{"formula": "Zr2TiN", "sg": "Immm", "xc": "HSE06", "remark": "doubtful: it includes the strain energy of another functional's geometry", "heat of formation [eV atom⁻¹]": -1.03}
{"formula": "monoclinic Al₃PAsSb", "sg": "#8", "case": "under 1.5 GPa", "xc": "r2SCAN", "calculated direct band gap [eV]": 1.107}
{"formula": "tetragonal SrCuO₂", "sg": "#123", "case": "at the lattice parameters of SrAgO₂", "xc": "PBEsol", "N(E) within ~0.2 eV of EF [states/eV per atom]": 0.371, "average electron speed at the Fermi level [10⁵ m/s]": 3.836}
{"formula": "Sn3SSe5", "sg": "R3", "xc": "evGW0@r2SCAN", "calculated direct band gap [eV]": 1.721, "measured": "Sn3SSe5 (alloy, P-3m1): optical gap 1.41 eV (300 K, piezoreflectance)"}
{"formula": "rhombohedral Zn₄HgTe₅", "sg": "#160", "case": "at the lattice parameters of Cd₄HgTe₅", "xc": "PBEsol0+SOC", "calculated direct band gap [eV]": 1.061}
{"formula": "Cs3Bi3Te2SSe3", "sg": "Cm", "xc": "PBEsol", "remark": "doubtful", "static dielectric constant": 32.8}
{"formula": "hexagonal ZrNiSi", "sg": "#186", "case": "at the lattice parameters of TiNiSi", "xc": "r2SCAN", "bulk resistivity × MFP, c direction [10⁻¹⁶ Ω m²]": 45.40}
{"formula": "PdNi2Ga", "sg": "P4/mmm", "case": "+0.8% biaxial strain in the (110) plane", "xc": "PET-OMat-S (machine-learned potential)", "lowest zone-center optical phonon frequency (negative if imaginary) [cm-1]": 110.2}